| Formula | Space group | Case | Method | Remark | Result | experimental value |
|---|---|---|---|---|---|---|
| Rh5Ta | P-62m, No. 189 | - | DFT (LDA) | - | computed electronic band gap 0.00 eV | - |
| ordered Ag2Te0.75Se0.25 | P1, No. 1 | - | DFT-PBEsol | - | B0 63 GPa | - |
| MgZrRu4 | F-43m | on the lattice of MgZrFe4 | DFT (r2SCAN) | without LO-TO splitting | highest optical phonon frequency at Γ 393 cm^-1 | - |
| CsLiI2 | P4/nmm | - | PET-OMat-S (machine-learned potential) | - | mean atomic volume 43.3 Å^3/atom | - |
| Mg2PSb3 | Cmc21 | - | DFT-PBEsol | doubtful: the gap is so narrow that the bands may be crossed or inverted | computed Eg (direct) 0.307 eV | - |
| SbInO3 | Pna2_1, No. 33 | - | mBEEF | - | computed electronic band gap 2.70 eV | - |
| Sc2AsTe | P6_3/mmc, No. 194 | -3% biaxial strain in the (0001) plane | PET-OMat-S (machine-learned potential) | without LO-TO splitting | highest optical phonon frequency at Γ 257 cm^-1 | - |
| MgRh | R-3m, No. 166 | - | DFT-PBEsol | - | elastic-constant Debye temperature TD 405.0 K | - |
| SnGaBa2 | Amm2, No. 38 | - | DFT-PBEsol | - | VRH Poisson's ratio 0.265; longitudinal wave velocity of the polycrystalline aggregate 2.985 km/s; isotropic aggregate VS 1.689 km/s; elastic-constant Debye temperature TD 169.1 K | - |
| PbCl4 | I-42m, No. 121 | - | sX-LDA | - | mean atomic volume 28.5 Å^3/atom | PbCl4 (C2/c): volume = 30.40 Å³/atom (150 K, diffraction) |
| Sr2CAs2ClBr | Cm | -1% uniaxial strain along [010] | WC | - | computed Eg (direct) 1.217 eV | - |
| RbOsF6 | R-3m | - | HSE12 | - | shear modulus (VRH average) 6.06 GPa; E_Hill 15.79 GPa; elastic constant C11 25.22 GPa; elastic constant C12 11.96 GPa; elastic constant C13 6.46 GPa; elastic constant C33 21.71 GPa | - |